compound & symmetry & system & observed & functional & calculated min. direct gap [eV] \\
\hline
AgCu$_{3}$O$_{2}$ & Cmce & - & - & PBE0 & 2.607 \\
SiBr$_{4}$ & P2$_{1}$/c & +1.5% uniaxial strain along [001], other dimensions held & - & rev-vdW-DF2 & 3.859 \\
GaAlN$_{2}$ & P3m1 & on the lattice of InAlN2 & - & GW (G0W0@PBE) & 2.514 \\
AlBNP & P-6m2 & - & - & r2SCAN & 0.613 \\
TiWO$_{5}$ & I4mm & - & - & HSE06 & 1.994 \\
InAlN$_{2}$ & P-6m2 & - & Al0.5In0.5N (alloy, wurtzite, P63mc): optical gap = 2.56 eV (film, sputtered on sapphire, degenerate n-type 10^20-10^21 cm-3, Burstein-Moss shifted) & HSE06 & 2.389 \\
CaHCl & P4/nmm & on the lattice of SrHCl & - & GW (G0W0@LDA) & 5.841 \\
B$_{3}$PAsSb & Cm & - & - & r2SCAN+D3(BJ) & 1.218 \\
WMo3S5Se3 & Cm & +2.4% biaxial strain in the (100) plane, other dimensions held & - & PBE+D3(BJ) & 1.276 \\
Ba$_{3}$SnTi$_{2}$O$_{9}$ & P4/mmm & at 16 GPa & - & WC & 2.056 \\
HfNF & F-43m & -3.6% uniaxial strain along [111] & - & HSE06 & 5.568 \\
As$_{2}$Se$_{3}$ & - & 2D sheet, +1.6% biaxial strain in its plane & - & PBEsol & 1.712 \\
α-cristobalite SiO$_{2}$ & P4$_{1}$2$_{1}$2 & +1% uniaxial strain along [001] & unstrained SiO2 (P42/mnm): optical gap = 8.75 eV (single crystal, 290 K, optical absorption threshold) & PBEsol & 5.549 \\
MgZnSe$_{2}$ & R3m & - & - & PBE0@PBE & 3.344 \\
Cs$_{2}$AgSbBr$_{6}$ double perovskite & - & -2% biaxial strain in the (001) plane & - & HSE06@PBE & 2.681 \\
CdZn3S4 & P3m1 & -1% biaxial strain in the (0001) plane & Cd0.25Zn0.75S (alloy, P63mc): band gap = 3.2 eV (film, optical absorption) & TPSS & 1.800 \\